r2SCAN predicts that Ba2TiSnO6 (space group P4/mmm) (under uniaxial strain of +1.5% in the [001] direction, other dimensions fixed) has a mean nearest-neighbor separation of 2.184 angstrom, a shortest Sn–neighbor distance in the first coordination shell of 2.037 angstrom and a first-shell Sn bond distance (max.) of 2.135 angstrom. r²SCAN+SOC predicts that MoMnAs (space group P-43m) (-0.75% [110] uniaxial strain) has a theoretical electronic band gap of 0.00 eV. PBEsol predicts that Y3RuZn3Ge2 (space group P-62m) has a bulk elastic modulus of 94 GPa. HSE06 gives Ba2Cu4Sn3Bi (space group P-4m2) (under biaxial strain of +2% in the (100) plane) (remark: doubtful) a N(E) within ~0.2 eV of EF of 0.454 states/eV per atom. r2SCAN gives Rb2ZnS2 (space group Ibam) (remark: doubtful) a harmonic average of the effective mass of holes over crystal directions of 2.063 m0. PET-OMat-S (machine-learned potential) gives InAg2Sn4 (space group C2/m) a lowest Γ-point phonon frequency excluding acoustic modes (imaginary reported as negative) of 31.95 1/cm. r2SCAN predicts that In3Al2GaN5As (space group Cm) (-0.5% uniaxial strain along [010]) has a N(E) within ~0.4 eV of EF of 0.076 states/eV per atom, an elastic strain energy of 0.223 meV/atom and a longitudinal stress in uniaxial tension (+) or compression (−) of -0.874 GPa. GW (G₀W₀@PBE) predicts that antifluorite Li2S (space group Fm-3m) has a theoretical minimum vertical band gap of 6.148 eV. LDA predicts that ordered MnGe0.5Sn0.5 (space group P4/mmm) (remark: not the ground state; doubtful: it relaxed to a cell whose proportions differ from the given one's by over 8%) has a lowest Γ-point phonon frequency excluding acoustic modes (imaginary reported as negative) of 115.2 1/cm. SCAN+rVV10 predicts that Hf4Ni4BiSb3 (space group P21/m) has a theoretical electronic band gap of 0.00 eV. HSE06+D3 gives C12H10Cl2ZnN2O4 (space group P-1) a theoretical minimum vertical band gap of 4.000 eV. MACE-MPA-0+D3(BJ) (machine-learned potential) gives tetrabromogermane (space group I-42m) (at 6 GPa) an average volume per atom of 26.5 Å³/atom. Experimentally, GeBr4 (P21/c) at ambient pressure has a volume of 34.68 Å³/atom (93 K, diffraction). LDA gives wurtzite cuprous hydride (under biaxial strain of -1.2% in the (0001) plane) a CBM effective mass of 0.46 m0. r2SCAN gives Co2Cu3NiAl6 (space group Pm) an average volume per atom of 12.1 Å³/atom. PET-OMAD-S+D3(BJ) (machine-learned potential) gives In5AlAs2P4 (space group P1) an average volume per atom of 24.6 Å³/atom. PET-OMat-S (machine-learned potential) predicts that NdNi4Cu (space group Cmmm) (+0.75% biaxial strain in the (001) plane) has an average volume per atom of 14.3 Å³/atom. SevenNet-l3i5 (machine-learned potential) gives α-PbO2-type tin(IV) oxide (space group Pbcn) (-2.4% [001] uniaxial strain) an elastic strain energy of 4.613 meV/atom and a longitudinal stress in uniaxial tension (+) or compression (−) of -4.930 GPa. OFR2 gives K5CuO2Te (space group P4/mmm) an average volume per atom of 27.9 Å³/atom. LDA gives chalcopyrite cadmium silicon diphosphide (under biaxial strain of +0.75% in the (001) plane) a theoretical minimum vertical band gap of 1.177 eV. In experiments on unstrained CdSiP2 (I-42d), the smallest direct gap is 2.65 eV (298 K). PBEsol predicts that Gd3Sn7 (space group Cmmm) has an average volume per atom of 25.3 Å³/atom. In the lab, it shows a volume of 25.91 Å³/atom (diffraction). r2SCAN predicts that TaW2SiGe (space group Pmc21) (using the TaNb2SiGe cell parameters) has a N(E) within ~0.4 eV of EF of 0.585 states/eV per atom. HSE06 predicts that YbPdAs (space group P-62m) (at 2 GPa) (remark: doubtful: the pseudopotential, basis or grid may have caused an error) has a N(E) within ~0.2 eV of EF of 0.349 states/eV per atom. r2SCAN predicts that EuAuZn2Ge (space group I4mm) has a magnetization M of 1.38 μB/atom. HSE06 predicts that CuPbH6 (space group R-3m) has a N(E) within ~0.2 eV of EF of 0.133 states/eV per atom. r2SCAN gives CuIr7 (space group Fm-3m) (-3% biaxial strain in the (001) plane) (remark: doubtful: the average over energy may be far from the value at the Fermi level itself, and can even change the other way) a N(E) within ~0.2 eV of EF of 1.146 states/eV per atom. SevenNet-l3i5 (machine-learned potential) predicts that CdSnSTe (space group R3m) has a lowest Γ-point phonon frequency excluding acoustic modes (imaginary reported as negative) of -64.77 1/cm. PBEsol predicts that Mg2AuAlTe4 (space group I-42m) has an average volume per atom of 31.3 Å³/atom. PBEsol predicts that K2LiBi (space group Cmcm) (remark: without LO-TO splitting) has a highest phonon wavenumber at q = 0 (without LO–TO splitting) of 422 1/cm. PET-OMAD-S (machine-learned potential) predicts that C3Si3N8 (space group P-6) has an elastic constant C44 of 138.2 GPa, a Hill-averaged Poisson ratio of 0.241, an empirically predicted hardness HV of 24.14 GPa, a longitudinal wave velocity of the polycrystalline aggregate of 11.79 km s⁻¹, a speed of sound (shear waves, polycrystal) of 6.884 km s⁻¹ and a θD from the mean sound velocity of 1129 K. CHGNet 0.3.0 (machine-learned potential) gives Re2GaC (space group P63/mmc) an average volume per atom of 12.7 Å³/atom. HSE06 predicts that HfNbW2Si2 (space group Amm2) has an average volume per atom of 16.0 Å³/atom. PBEsol+DMFT gives CoIr2PdGe4 (space group Pm) a maximum long-time d-shell magnetic moment in the paramagnetic phase of 0.098 μB, a max. instantaneous d moment of 1.362 μB and a m*/m_band of 1.112.